DFT results

formula & space group & case & method & remark & result & lab value \\
\hline
monoclinic Sb2TeS2(201) & C2/m & - & r2SCAN+rVV10 & - & E_surf 0.20 J/m^2 & - \\
orthorhombic TiVP (titanium vanadium phosphide) & Pnma & - & r2SCAN meta-GGA & - & mass per unit volume 5.34 g cm⁻³; decomposition energy (negative if stable) -149 meV per atom; cohesive energy 5.43 eV/atom; N(EF) 0.43 per eV per atom & - \\
orthorhombic SrPdIn2 intermetallic & Cmcm & (112) face & r2SCAN+rVV10 & - & E_surf 0.95 J/m^2 & - \\
orthorhombic TiW5 intermetallic & Cmmm & (100) face & r2SCAN meta-GGA & - & E_surf 3.28 J/m^2 & - \\
tetragonal MnFe3Al4 intermetallic & I4/mmm & j: 1.0, double counting: fixed, bands: r2scan, kelvin: 600 & r2SCAN+DMFT at 600 K with J = 1 eV and a fixed double counting, paramagnetic, with an assumed rate for phonons & - & DMFT-calculated dc resistivity in the PM phase at 600 K 77 μΩ·cm; Seebeck coefficient S of the paramagnetic phase at T = 600 K from DMFT 0.0 μV/K & - \\
tetragonal RbHg2In4 intermetallic & I4/mmm & (110) face & r2SCAN+rVV10 & - & E_surf 0.39 J/m^2 & - \\
monoclinic Mn4FeGe (manganese iron germanide) & C2/m & - & r2SCAN meta-GGA & - & magnetic moment 0.00 μB per atom & - \\
CuTaO3 & C2/m & - & r2SCAN meta-GGA & - & ΔHf -2.28 eV/atom & - \\
InGaTe3 & Cc & - & a thermal average over PBEsol's bands (fitted to HSE06's, with spin-orbit coupling) & - & electron conductivity effective mass (HSE06) 0.322 mₑ; HSE06 hole conductivity mass m*_cond 0.361 mₑ & - \\
triclinic SrZnFe(PO4)2 & P-1 & temperature: 300 & Boltzmann equation in the hybrid HSE06 & without scattering by spins & average κL at 300 K (HSE06, BTE) 2.12 W/(m·K); κL along the lowest-κ direction at 300 K (HSE06, BTE) 1.77 W/(m·K); anisotropy factor κ_lat(max)/κ_lat(min) at T = 300 K from the BTE with the HSE06 hybrid functional 1.37 & - \\
brannerite-type zinc metavanadate & C2/m & - & HSE06 hybrid DFT & - & calculated VBM–CBM gap 3.79 eV & band gap 2.09 eV (powder, diffuse reflectance) \\
tetragonal In2AsS & P4/mmm & - & DFT (PBEsol) & - & phonon-limited resistivity along the most conductive direction at 300 K 13.02 μΩ·cm; resistivity anisotropy ρ_max/ρ_min 1.19; Ziman resistivity ρe-ph at T = 77 K 2.28 μΩ·cm; phonon-limited (1/ρ)(dρ/dT) at T = 300 K 0.360 % per K; electron mean free time in the Drude model at 300 K 9.4 fs; ħω_p (PBEsol) 5.98 eV & - \\
monoclinic ZnGa2TeS3 & P2/m & - & r2SCAN+rVV10 & - & mean atomic volume 22.5 A^3/atom & - \\
cubic PtAu7 intermetallic & Fm-3m & - & r2SCAN meta-GGA & - & ΔHf 0.00 eV/atom & - \\
monoclinic Ga2Ge2O7 & P21/c & - & derived from HSE06, and from the Bethe-Salpeter equation (on r2SCAN's bands, from G0W0's gap), with any spin-orbit correction & - & optical gap (first bright exciton, SOC-corrected) 5.17 eV & - \\
LiNb2Ru3 & P-3m1 & - & r2SCAN meta-GGA & - & spin polarization of the current (negative for minority spin) 0.00 %; lowest plasma frequency ωp along any direction 4.12 eV; largest plasma energy ħω_p along any direction 5.66 eV; resistivity × mean free path (ρλ) 16.6 10⁻¹⁶ Ω m²; resistivity–mean free path product along the most favorable axis 11.0 10⁻¹⁶ Ω m²; highest ρλ among the transport axes 22.1 10⁻¹⁶ Ω m² & - \\
tetragonal cobalt tantalate (CoTa2O6) & P42/mnm & - & r2SCAN meta-GGA & - & r2SCAN BTE mean free path Λ50 at 50% thermal conductivity accumulation at 300 K 16.1 nm; Γ_4ph/Γ_total of heat-carrying phonons at 300 K (r2SCAN, BTE) 13.0 % & - \\
trigonal Cd3Te2S & P3m1 & - & r2SCAN+rVV10 & - & mean atomic volume 31.2 A^3/atom & - \\
trigonal LaScTeO6 & P-31c & - & Boltzmann equation in r2SCAN & - & Wigner coherence term as a fraction of the total lattice thermal conductivity at 300 K (r2SCAN, Boltzmann transport) 5.25 %; lattice thermal conductivity anisotropy ratio κ_max/κ_min at 300 K (BTE, r2SCAN) 1.19; κ_lat along the lowest-conductivity axis (T = 300 K, BTE, r²SCAN) 5.14 W/(m·K); mean ratio of phonon line width to phonon frequency at 300 K (DFT-BTE, r2SCAN) 1.39 %; direction-averaged lattice contribution to the thermal conductivity at 300 K from Boltzmann transport theory at the r2SCAN level 5.81 W/(m·K); direction-averaged κL (r2SCAN, 300 K, 20 nm grains) 2.87 W/(m·K) & - \\
CaFe3O5 & Cmcm & temperature: 300 & Boltzmann equation in r2SCAN+U & - & mean relative phonon linewidth at 300 K (BTE, r2SCAN+U) 2.96 %; relative contribution of phonon coherences to the lattice thermal conductivity at 300 K (BTE, r2SCAN+U) 10.13 % & - \\
MnP-type nickel monosilicide & Pnma & - & r2SCAN, harmonic & - & r2SCAN-calculated lowest optical vibrational frequency at Γ (minus sign for imaginary modes) 159 1/cm; max. phonon frequency at q = 0 (r2SCAN, without NAC) 413 1/cm; r2SCAN minimum phonon frequency ω_min over cell-doubling modes (< 0 if imaginary) 112 1/cm; largest-magnitude imaginary frequency in the r2SCAN phonon spectrum (shown as negative, 0 if none) 0 1/cm; upper limit of the r2SCAN phonon spectrum 413 1/cm; r²SCAN mean phonon frequency 264 1/cm & NiSi (Pnma): highest zone-centre phonon 398 cm⁻¹ (film, Raman scattering at room temperature) \\
monoclinic ScAg5 intermetallic & C2/m & - & r2SCAN meta-GGA & - & ΔHf -0.09 eV/atom & - \\
orthorhombic SrNiSn2 intermetallic & Cmcm & (100) face, no spin & r2SCAN+rVV10 & - & E_surf 1.00 J/m^2 & - \\
tetragonal HgBeS2 (mercury beryllium sulfide) & I-42d & - & HSEsol & - & magnetic moment 0.00 μB per atom & - \\